First-principles data

orthorhombic Ga4N3P (Amm2) | DFT-PBEsol | wavenumber of the lowest-lying optical phonon at the Brillouin zone centre (negative if imaginary) 92.42 cm⁻¹
tetragonal rutile O2V, ε = +3% along [100], all other strain components zero | DFT-PBEsol | mean distance to the closest neighbouring atom 1.914 Å | shortest center-to-vertex distance in the V coordination polyhedron 1.914 Å | longest V–neighbour distance in the first coordination sphere 1.956 Å
tetragonal CdLa2S4 (I-42d) | HSE03 | calculated band-gap energy 2.5 eV; vs experimental value: CdLa2S4 (alloy, I-43d): band gap 2.6 eV (300 K, optical)
rh-In2O3, +2% isotropic strain within the (0001) plane | DFT-PBEsol | calculated band-gap energy 0.6 eV; vs experimental value: unstrained In2O3 (corundum type, R-3c): band gap 3.0 eV (approximate)